DFT results

crystal, symmetry, system, theory, remark, result, lab value
HgIn14Ge6S28, P-1, (011) surface plane, r2SCAN meta-GGA, perhaps lowered by a distortion, surface energy γ 0.27 J m-2, -
Ni9Al6Si10, R3m, -, r2SCAN meta-GGA, -, shear modulus 88 GPa; elastic modulus 224 GPa, -
Cs2RbYH6, Fm-3m, -, "an estimate of Ce³⁺'s light (r2SCAN+U ΔSCF and a learned potential's force constants, scaled to measurement)", -, estimated Ce³⁺ 5d→4f emission energy 1.86 eV, -
CuBe3AlO5, P63mc, -, r2SCAN+U, -, average volume per atom 8.0 Å³ per atom, -
ordered Sr0.5Ca0.5Er3Ir7Si7, Pmm2, -, r2SCAN meta-GGA, -, shear modulus 94 GPa; elastic modulus 239 GPa, -
Mg2WO6, C2/c, -, r2SCAN+U, -, bulk modulus B 113 GPa, -
Pd3Cu3Zn2Al4, P-3m1, -, r2SCAN meta-GGA, -, net magnetic moment μ 0.00 μB/atom, -
Hf2Ta4Rh5Ir2Sb7, P1, (110) surface, r2SCAN meta-GGA, may be polar, surface energy γ 1.84 J m-2, -
Sc6Pd16Al7, Fm-3m, H_i defect, r2SCAN meta-GGA, -, binding energy of a single interstitial H atom 0.77 eV; excess volume of the cell with one added H atom over the pristine cell -4.5 Å³; difference in total cell magnetic moment (with minus without one interstitial H atom) 0.00 μB, -
ordered YGa0.5Al0.5S3, R3m, -, HSE06+D3, -, net magnetic moment μ 0.00 μB/atom, -
NaBiS2, R-3m, -, r2SCAN+rVV10, -, shear modulus 30 GPa; elastic modulus 73 GPa, -
MgCoGaO4, Imma, -, r2SCAN meta-GGA, -, average volume per atom 9.6 Å³ per atom, -
In4SnSe2S6, Cm, -, r2SCAN meta-GGA, -, net magnetic moment μ 0.00 μB/atom, -
SrMgSn2O6, R3, -, HSE06 hybrid DFT, -, calculated min. direct gap 3.83 eV, -
Ca2Ta2C3, C2/m, -, r2SCAN meta-GGA, -, formation energy per atom -0.31 eV per atom, -
Sc2O3, R-3c, -, r2SCAN meta-GGA, -, shear modulus 89 GPa; elastic modulus 231 GPa, "Sc2O3 (Ia-3): shear modulus = 90.5 GPa (on a polycrystal), Young's modulus = 221 GPa"